First-principles data

Within DFT-PBEsol, an ultrathin sheet of BiSbSeTe2 (remark: doubtful) is found to have an ionization energy of 5.03 eV. Within r2SCAN+rVV10, a sheet of δ-GaSe (P63mc) (1 layer) is found to have an ionization energy of 6.08 eV. When GaSe (P-6m2) is measured, the ionisation energy is 5.4 eV (ultraviolet photoemission in ultrahigh vacuum). Within PBEsol+D3(BJ), a (010)-oriented Mg2S3Te3Zn4 surface (Cm, no. 8) (12.4 Å thick) is found to have an ionization energy of 5.51 eV. a (110)-oriented MgO4W surface (I4_1/amd, no. 141) (9.5 Å thick) was studied in DFT (LDA), where its ionization energy equals 7.58 eV.